DFT results

When HfTe2 (octahedral coordination, P-3m1) at ambient pressure is measured, a = 3.949, c = 6.651 Å. r2SCAN+D3(BJ) gives 1T-HfTe2 in P-3m1 (at 1.5 GPa) a unit-cell edge length a of 3.929 Å, a c of 6.561 Å, a ρ_calc of 8.209 g cm⁻³, a mean NN distance of 2.865 Å, a minimum first-shell coordination distance d_min of Hf of 2.865 Å and a maximum distance from Hf to its first-shell neighbors of 2.865 Å. DFT-r2SCAN gives Zr2Zn3Ga in Pmm2 a unit-cell edge length a of 3.242 Å, a cell length b of 4.272 Å, a c of 7.381 Å, a ρ_calc of 7.283 g cm⁻³ and a mean NN distance of 2.613 Å. DFT-r2SCAN gives CsICl6 in R-3m, rhombohedral a unit-cell edge length a of 10.06 Å, a c of 9.009 Å, a ρ_calc of 2.980 g cm⁻³ and a mean NN distance of 2.640 Å. HSE06+D3 predicts that Sn3ZnO4 in Amm2 (-3% biaxial strain in the (001) plane) has a unit-cell edge length a of 3.763 Å, a cell length b of 7.198 Å, a c of 9.774 Å, a ρ_calc of 6.090 g cm⁻³, a mean NN distance of 2.066 Å and a minimum first-shell coordination distance d_min of Zn of 1.970 Å. DFT-r2SCAN predicts that Cu4As in I4/m has a unit-cell edge length a of 5.814 Å, a c of 3.699 Å, a ρ_calc of 8.740 g cm⁻³, a mean NN distance of 2.543 Å, a minimum first-shell coordination distance d_min of As of 2.556 Å and a maximum distance from As to its first-shell neighbors of 2.646 Å. DFT-r2SCAN predicts that InGa6As4Sb3 in Cm has a unit-cell edge length a of 13.93 Å, a cell length b of 4.190 Å, a c of 12.55 Å, a ρ_calc of 5.458 g cm⁻³, a mean NN distance of 2.512 Å and a ∠(a, c) of the conventional cell of 95.56 °. DFT-r2SCAN gives ordered Ir3Si0.5Ge0.5 in I-42m, tetragonal (ε_[001] = +0.75%, uniaxial) a unit-cell edge length a of 5.251 Å, a c of 8.141 Å, a ρ_calc of 18.55 g cm⁻³, a mean NN distance of 2.485 Å, a minimum first-shell coordination distance d_min of Si of 2.429 Å and a maximum distance from Si to its first-shell neighbors of 2.626 Å. DFT-HSE06 gives Li2RaGeSe4 in I-42m, tetragonal a unit-cell edge length a of 7.036 Å, a c of 8.664 Å, a ρ_calc of 4.866 g cm⁻³, a mean NN distance of 2.563 Å, a minimum first-shell coordination distance d_min of Ra of 3.366 Å and a maximum distance from Ra to its first-shell neighbors of 3.509 Å. DFT-r2SCAN predicts that ordered Sr0.5Ca1.5Zn in P4/mmm, tetragonal has a unit-cell edge length a of 3.755 Å, a c of 13.62 Å, a ρ_calc of 2.927 g cm⁻³ and a mean NN distance of 3.281 Å. DFT-r2SCAN predicts that NiCoO2 in R-3m, rhombohedral (+1.2% biaxial strain parallel to (0001)) has a unit-cell edge length a of 2.824 Å, a c of 16.66 Å, a ρ_calc of 6.480 g cm⁻³, a mean NN distance of 1.830 Å, a minimum first-shell coordination distance d_min of O of 1.807 Å and a maximum distance from O to its first-shell neighbors of 1.896 Å. DFT-HSE06 gives Ca2VO3 in Immm, orthorhombic (ε_[010] = +0.8%, uniaxial) a unit-cell edge length a of 3.263 Å, a cell length b of 4.672 Å, a c of 9.752 Å, a ρ_calc of 4.001 g cm⁻³, a mean NN distance of 2.256 Å and a minimum first-shell coordination distance d_min of O of 2.216 Å. DFT-r2SCAN gives Ag4SnBi in F-43m, cubic a unit-cell edge length a of 7.982 Å, a ρ_calc of 9.916 g cm⁻³ and a mean NN distance of 2.982 Å. r2SCAN+rVV10 predicts that PtPdSe4 in P2_1/c, monoclinic (+1.5% biaxial strain parallel to (001)) has a unit-cell edge length a of 5.820 Å, a cell length b of 5.963 Å, a c of 7.823 Å, a ρ_calc of 7.553 g cm⁻³, a mean NN distance of 2.428 Å and a minimum first-shell coordination distance d_min of Pd of 2.464 Å. DFT-r2SCAN gives ordered ScP0.25Sb0.75 in Cmmm, orthorhombic a unit-cell edge length a of 8.174 Å, a cell length b of 11.51 Å, a c of 4.044 Å, a ρ_calc of 5.029 g cm⁻³ and a mean NN distance of 2.815 Å. DFT-r2SCAN gives TiPdAl in P63/mmc (-1% biaxial strain in the (0001) plane) a unit-cell edge length a of 4.409 Å, a c of 5.382 Å, a ρ_calc of 6.645 g cm⁻³, a mean NN distance of 2.594 Å, a minimum first-shell coordination distance d_min of Pd of 2.545 Å and a maximum distance from Pd to its first-shell neighbors of 2.879 Å. DFT-r2SCAN gives Pb2Sn3HgS6 in Cm a unit-cell edge length a of 18.13 Å, a cell length b of 4.136 Å, a c of 8.754 Å, a ρ_calc of 6.198 g cm⁻³, a mean NN distance of 2.665 Å and a ∠(a, c) of the conventional cell of 108.3 °. DFT-r2SCAN predicts that B5N3PAs in Imm2, orthorhombic (+1.5% biaxial strain parallel to (100)) has a unit-cell edge length a of 2.852 Å, a cell length b of 2.920 Å, a c of 20.54 Å, a ρ_calc of 3.922 g cm⁻³, a mean NN distance of 1.738 Å and a minimum first-shell coordination distance d_min of As of 1.950 Å. DFT-r2SCAN predicts that PtPbBiO6 in P312 (-1.2% biaxial strain in the (0001) plane) has a unit-cell edge length a of 5.382 Å, a c of 4.973 Å, a ρ_calc of 9.415 g cm⁻³, a mean NN distance of 2.047 Å, a minimum first-shell coordination distance d_min of O of 1.988 Å and a maximum distance from O to its first-shell neighbors of 2.127 Å. DFT-r2SCAN gives Au8SeF6 in R-3, rhombohedral a unit-cell edge length a of 8.028 Å and an average distance from the Se site to its 6 nearest neighbors of 2.604 Å. In experiments on MoTe2 (hexagonal, P63/mmc), the density is 7.7 g/cm³ (298 K). r2SCAN+rVV10 predicts that 3R-MoTe2 in R3m has a unit-cell edge length a of 3.550 Å, a c of 21.37 Å, a ρ_calc of 7.497 g cm⁻³, a mean NN distance of 2.724 Å, a minimum first-shell coordination distance d_min of Mo of 2.724 Å and a maximum distance from Mo to its first-shell neighbors of 2.725 Å. As measured, unstrained CdO (cubic, Fm-3m) has a density of 8.15 g/cm³ (298 K). DFT-r2SCAN predicts that CdO in R3m, rhombohedral (ε_[0001] = -2%, uniaxial) has a unit-cell edge length a of 3.645 Å, a c of 25.37 Å, a ρ_calc of 6.577 g cm⁻³, a mean NN distance of 2.190 Å, a minimum first-shell coordination distance d_min of Cd of 2.188 Å and a maximum distance from Cd to its first-shell neighbors of 2.221 Å. DFT-r2SCAN gives Sr2RuGa in R3m, rhombohedral a unit-cell edge length a of 4.272 Å, a c of 25.07 Å, a ρ_calc of 4.349 g cm⁻³, a mean NN distance of 2.858 Å, a minimum first-shell coordination distance d_min of Ru of 2.467 Å and a maximum distance from Ru to its first-shell neighbors of 2.467 Å. When La2O3 (P-3m1) is measured, a = 3.938, c = 6.136 Å (hexagonal, precipitate in Ti alloy) and the density is 6.51 g/cm³ (hexagonal, X-ray). DFT-r2SCAN predicts that hexagonal La2O3 in P-3m1, trigonal has a unit-cell edge length a of 3.935 Å, a c of 6.126 Å, a ρ_calc of 6.585 g cm⁻³, a mean NN distance of 2.438 Å, a minimum first-shell coordination distance d_min of La of 2.366 Å and a maximum distance from La to its first-shell neighbors of 2.727 Å. When Zn2SiO4 (Pnma) is measured, a = 10.29, b = 6.671, c = 5.069 Å (synchrotron powder XRD, on the paper's own axes). When unstrained Zn2SiO4 (willemite, R-3) is measured, the density is 4 g/cm³. DFT-r2SCAN predicts that Zn2SiO4-III in Pnma, orthorhombic (+0.5% biaxial strain parallel to (010)) has a unit-cell edge length a of 10.33 Å, a cell length b of 6.625 Å, a c of 5.090 Å, a ρ_calc of 4.249 g cm⁻³, a mean NN distance of 1.725 Å and a minimum first-shell coordination distance d_min of O of 1.629 Å. DFT-r2SCAN gives Al4N3P in P-43m, cubic (at 8 GPa) a unit-cell edge length a of 4.581 Å, a ρ_calc of 3.125 g cm⁻³, a mean NN distance of 1.960 Å, a minimum first-shell coordination distance d_min of Al of 1.931 Å, a maximum distance from Al to its first-shell neighbors of 2.165 Å and a ΔV/V of -4.387 %. DFT-r2SCAN gives La2NiGe3 in Pmm2, orthorhombic a unit-cell edge length a of 4.251 Å, a cell length b of 4.359 Å, a c of 7.216 Å, a ρ_calc of 6.885 g cm⁻³ and a mean NN distance of 2.636 Å. Experiment gives unstrained AlAsO4 (quartz type (C8), P3121) a = 5.04 Å. Experiment gives unstrained AlAsO4 (trigonal, P3121) a density of 3.25 g/cm³ (298 K). DFT-HSE06 gives alarsite (AlAsO4) (+1.5% biaxial strain parallel to (0001)) a unit-cell edge length a of 5.186 Å, a c of 11.27 Å, a ρ_calc of 3.149 g cm⁻³, a mean NN distance of 1.682 Å, a minimum first-shell coordination distance d_min of Al of 1.748 Å and a maximum distance from Al to its first-shell neighbors of 1.750 Å. DFT-r2SCAN gives Ti2Pt2GeSi in R3m, rhombohedral a unit-cell edge length a of 4.176 Å, a c of 40.95 Å, a ρ_calc of 9.451 g cm⁻³, a mean NN distance of 2.543 Å, a minimum first-shell coordination distance d_min of Ge of 2.564 Å and a maximum distance from Ge to its first-shell neighbors of 2.593 Å. DFT-r2SCAN predicts that Zn2GeSiN4 in I-4, tetragonal (-2% biaxial strain parallel to (001)) has a unit-cell edge length a of 4.410 Å, a c of 8.709 Å, a ρ_calc of 5.636 g cm⁻³, a mean NN distance of 1.826 Å, a minimum first-shell coordination distance d_min of Zn of 2.016 Å and a maximum distance from Zn to its first-shell neighbors of 2.021 Å. DFT-r2SCAN predicts that Cu2InGaSe2Te2 in C2, monoclinic has a unit-cell edge length a of 8.378 Å, a cell length b of 11.81 Å, a c of 5.924 Å, a ρ_calc of 5.798 g cm⁻³, a mean NN distance of 2.499 Å and a ∠(a, c) of the conventional cell of 134.9 °. DFT-r2SCAN gives ordered Mg0.75Hg0.25S in P-43m, cubic a unit-cell edge length a of 5.719 Å, a ρ_calc of 3.567 g cm⁻³, a mean NN distance of 2.462 Å, a minimum first-shell coordination distance d_min of Mg of 2.447 Å and a maximum distance from Mg to its first-shell neighbors of 2.447 Å. In the lab, SrO (cubic, Fm-3m) shows a density of 5.1 g/cm³ (298 K). DFT-r2SCAN predicts that zincblende SrO in F-43m, cubic has a unit-cell edge length a of 5.584 Å, a ρ_calc of 3.952 g cm⁻³ and a mean NN distance of 2.418 Å.